Computed values

## alpha-V₂CoO₆
r²SCAN+U+rVV10 results
maximum on-site magnetic moment: 2.56 Bohr magnetons
saturation magnetic polarisation J_s: 0.00 T
E(lowest non-FM order) − E(FM): -1 meV per magnetic atom
expt.: ordered moment = 4.77 μB (for Co, 4 K, neutron powder diffraction), saturation moment per atom = 0.5 μB (powder, in a saturating field, 2 K, SQUID-VSM)

## NiLiRb₂F₆ (C2/m)
r²SCAN+U results
remark: the magnetic order is undecided
maximum on-site magnetic moment: 1.75 Bohr magnetons
saturation magnetic polarisation J_s: 0.07 T
E(lowest non-FM order) − E(FM): 0.0 meV per magnetic atom

## Mn₂NiF₆ (P-42₁m)
DFT-PBEsol results
maximum on-site magnetic moment: 4.10 Bohr magnetons
saturation magnetic polarisation J_s: 0.00 T
E(lowest non-FM order) − E(FM): -65 meV per magnetic atom

## UCaF₆ (P4₂/m)
r²SCAN+U results
remark: the magnetic order is undecided
maximum on-site magnetic moment: 1.66 Bohr magnetons
saturation magnetic polarisation J_s: 0.00 T
E(lowest non-FM order) − E(FM): 0.0 meV per magnetic atom

## Cr₂Ba₂N₅ (C2/c)
DFT-r2SCAN results
remark: the magnetic order is undecided
maximum on-site magnetic moment: 0.25 Bohr magnetons
saturation magnetic polarisation J_s: 0.00 T
magnitude of the spin polarisation P at the Fermi energy: 0.0 %
E(lowest non-FM order) − E(FM): -3 meV per magnetic atom

## MnFe2Ge2 (Pmma)
DFT-r2SCAN results
maximum on-site magnetic moment: 3.51 Bohr magnetons
saturation magnetic polarisation J_s: 0.00 T
magnitude of the spin polarisation P at the Fermi energy: 0.0 %
E(lowest non-FM order) − E(FM): -27.6 meV per magnetic atom

## CoMgN (P4₂/mmc)
DFT-r2SCAN results
maximum on-site magnetic moment: 1.37 Bohr magnetons
saturation magnetic polarisation J_s: 0.00 T
magnitude of the spin polarisation P at the Fermi energy: 0.0 %
E(lowest non-FM order) − E(FM): -77.6 meV per magnetic atom

## Mn2(BF4)F3 (C2)
r²SCAN+U results
maximum on-site magnetic moment: 4.12 Bohr magnetons
saturation magnetic polarisation J_s: 0.00 T
E(lowest non-FM order) − E(FM): -17 meV per magnetic atom

## Fe₆Li₅P₆ (Cmm2)
DFT-r2SCAN results
maximum on-site magnetic moment: 2.42 Bohr magnetons
saturation magnetic polarisation J_s: 0.00 T
magnitude of the spin polarisation P at the Fermi energy: 0.0 %

## RuKO₄ (I4₁/a)
DFT-r2SCAN results
maximum on-site magnetic moment: 0.37 Bohr magnetons
saturation magnetic polarisation J_s: 0.00 T
expt.: ordered moment = 0.57 μB (for Ru, estimated from a single weak magnetic reflection, at 3.5 K, by neutron diffraction, on a powder)

## MnVF8 (P21)
r²SCAN+U+rVV10 results
remark: the magnetic order is undecided
maximum on-site magnetic moment: 3.15 Bohr magnetons
saturation magnetic polarisation J_s: 0.00 T
E(lowest non-FM order) − E(FM): 0.0 meV per magnetic atom

## CuKF₄ (Cmcm)
DFT-r2SCAN results
maximum on-site magnetic moment: 1.07 Bohr magnetons
saturation magnetic polarisation J_s: 0.00 T
E(lowest non-FM order) − E(FM): -287.1 meV per magnetic atom

## Be₃Fe (P6₃/mmc)
DFT-PBE results
maximum on-site magnetic moment: 1.06 Bohr magnetons
saturation magnetic polarisation J_s: 0.00 T
magnitude of the spin polarisation P at the Fermi energy: 0.0 %
E(lowest non-FM order) − E(FM): -15 meV per magnetic atom

## Co₃F₈ (Cmmm)
r²SCAN+U results
maximum on-site magnetic moment: 3.07 Bohr magnetons
saturation magnetic polarisation J_s: 0.44 T
E(lowest non-FM order) − E(FM): -46 meV per magnetic atom

## LiNiScAsO6 (R3)
r²SCAN+U results
remark: the magnetic order is undecided
maximum on-site magnetic moment: 0.97 Bohr magnetons
saturation magnetic polarisation J_s: 0.12 T
E(lowest non-FM order) − E(FM): 0.1 meV per magnetic atom

## NpCa₂F₈ (I4/mmm)
DFT-r2SCAN results
remark: the magnetic order is undecided
maximum on-site magnetic moment: 2.64 Bohr magnetons
saturation magnetic polarisation J_s: 0.21 T
E(lowest non-FM order) − E(FM): 0.0 meV per magnetic atom

## Mn₂LiCsAs₂ (P4mm)
DFT-HSE06 results
maximum on-site magnetic moment: 4.22 Bohr magnetons
saturation magnetic polarisation J_s: 0.00 T
E(lowest non-FM order) − E(FM): -333 meV per magnetic atom

## Be₈Co₁₇Nb₄Si₁₁ (R3m)
DFT-r2SCAN results
maximum on-site magnetic moment: 0.54 Bohr magnetons
saturation magnetic polarisation J_s: 0.00 T
magnitude of the spin polarisation P at the Fermi energy: 0.0 %
E(lowest non-FM order) − E(FM): -14 meV per magnetic atom

## FeMnF₆ (P2₁/c)
DFT-PBE results
maximum on-site magnetic moment: 3.76 Bohr magnetons
saturation magnetic polarisation J_s: 0.11 T
magnitude of the spin polarisation P at the Fermi energy: 100 %
E(lowest non-FM order) − E(FM): -115 meV per magnetic atom

## CoRh (P-6m2)
DFT-r2SCAN results
maximum on-site magnetic moment: 2.18 Bohr magnetons
saturation magnetic polarisation J_s: 1.27 T
magnitude of the spin polarisation P at the Fermi energy: 50 %
E(lowest non-FM order) − E(FM): 63 meV per magnetic atom

## TiFeN₂ (R-3m)
DFT-r2SCAN results
maximum on-site magnetic moment: 3.50 Bohr magnetons
saturation magnetic polarisation J_s: 0.00 T
magnitude of the spin polarisation P at the Fermi energy: 0.0 %
E(lowest non-FM order) − E(FM): -37 meV per magnetic atom

## FeNa₂NS (I2₁2₁2₁)
DFT-r2SCAN results
maximum on-site magnetic moment: 3.06 Bohr magnetons
saturation magnetic polarisation J_s: 0.00 T
E(lowest non-FM order) − E(FM): -656 meV per magnetic atom

## MnAu2 (I4/mmm)
DFT-r2SCAN results
remark: the magnetic order is undecided
maximum on-site magnetic moment: 4.15 Bohr magnetons
saturation magnetic polarisation J_s: 0.98 T
magnitude of the spin polarisation P at the Fermi energy: 14 %
E(lowest non-FM order) − E(FM): 2 meV per magnetic atom
expt.: ordered moment = 3.6 μB (powder, for Mn, 0 K, neutron diffraction), saturation moment per atom = 1.13 μB (tetragonal, in a saturating field, field-induced ferromagnetic state, fields up to 300 kOe, pulsed-field magnetization)

## CoTiH₄ (I4₁/amd)
DFT-r2SCAN results
maximum on-site magnetic moment: 1.56 Bohr magnetons
saturation magnetic polarisation J_s: 0.00 T
magnitude of the spin polarisation P at the Fermi energy: 0.0 %
E(lowest non-FM order) − E(FM): -113 meV per magnetic atom

## AlFe₇ (Im-3m)
DFT-PBE results
maximum on-site magnetic moment: 2.45 Bohr magnetons
saturation magnetic polarisation J_s: 1.98 T
magnitude of the spin polarisation P at the Fermi energy: 12 %
E(lowest non-FM order) − E(FM): 134 meV per magnetic atom

## V₂N₃ (Pnma)
DFT-r2SCAN results
maximum on-site magnetic moment: 0.34 Bohr magnetons
saturation magnetic polarisation J_s: 0.20 T
magnitude of the spin polarisation P at the Fermi energy: 48 %
E(lowest non-FM order) − E(FM): 5 meV per magnetic atom

## Co₂LaNaO₆ (P2₁)
DFT-r2SCAN results
maximum on-site magnetic moment: 2.32 Bohr magnetons
saturation magnetic polarisation J_s: 0.62 T
magnitude of the spin polarisation P at the Fermi energy: 8 %
E(lowest non-FM order) − E(FM): 46 meV per magnetic atom

## TmIrPd8 (P4/m)
DFT-r2SCAN results
remark: 4f moments left out; the magnetic order is undecided
maximum on-site magnetic moment: 0.24 Bohr magnetons
saturation magnetic polarisation J_s: 0.04 T
magnitude of the spin polarisation P at the Fermi energy: 1 %
E(lowest non-FM order) − E(FM): 2 meV per magnetic atom

## Pt₃Pd₃Fe₂ (Pmmm)
DFT-r2SCAN results
remark: the magnetic order is undecided
maximum on-site magnetic moment: 3.57 Bohr magnetons
saturation magnetic polarisation J_s: 0.94 T
magnitude of the spin polarisation P at the Fermi energy: 44 %
E(lowest non-FM order) − E(FM): 2 meV per magnetic atom

## Cs2FeCl6 (I4/mmm)
r²SCAN+rVV10 results
maximum on-site magnetic moment: 3.49 Bohr magnetons
saturation magnetic polarisation J_s: 0.18 T
magnitude of the spin polarisation P at the Fermi energy: 100 %
E(lowest non-FM order) − E(FM): 18 meV per magnetic atom

## Cr₄O₈H₃ (Pm)
PBE+U results
maximum on-site magnetic moment: 2.45 Bohr magnetons
saturation magnetic polarisation J_s: 1.01 T
magnitude of the spin polarisation P at the Fermi energy: 100 %
E(lowest non-FM order) − E(FM): 14 meV per magnetic atom

## FeCl₃ (Cm)
r²SCAN+rVV10 results
maximum on-site magnetic moment: 3.79 Bohr magnetons
saturation magnetic polarisation J_s: 0.00 T
E(lowest non-FM order) − E(FM): -14 meV per magnetic atom
expt.: FeCl3 (rhombohedral): ordered moment = 4.3 μB (for Fe, neutron diffraction)